First-principles data

Formula; Space group; Case; Method; Remark; Result; measured
TiNi2Ga; P4/mmm; -; DFT (r2SCAN); -; cell volume per atom 13 Å3/atom; TiNi2Ga (Fm-3m): volume 12.71 Å³/atom (diffraction)
CaRhSi; P4/nmm; -; MACE-MPA-0 (machine-learned potential); -; cell volume per atom 20 Å3/atom; -
MgMoPt6; P4/mmm; In-on-Mg substitution, 1-in-4 replacement; DFT (r2SCAN); -; "cell length a 3.939 Å; c-axis length 7.912 Å; average distance from the dopant site to its 12 nearest neighbors 2.841 Å; volume change per atom 0.882 %"; -
FeCo2; C2/m; (001) surface, 4.0 Å film; PBEsol+SOC; -; net spin moment 2.1 μB per atom; -
Zr2Ti3CrN6; Amm2; neutral N monovacancy (site 5 of 6), relative to the pure elements, supercell of 24 atoms; DFT-PBEsol; -; formation energy E_f 2.7 eV; -
PdRh2Se4; I41/amd; neutral Rh monovacancy, relative to the pure elements, supercell of 28 atoms; PET-OMat-S (machine-learned potential); -; formation energy E_f 2.1 eV; -
macedonite (PbTiO3); -; Sb-on-Pb substitution, 1-in-8 replacement; r2SCAN+rVV10; doubtful; energy of substitution 1.5 eV; -
CuB2C8N8; C2/m; two-dimensional structure, 1-layer slab; r2SCAN+D3(BJ)-ATM; -; calculated bandgap 1.6 eV; -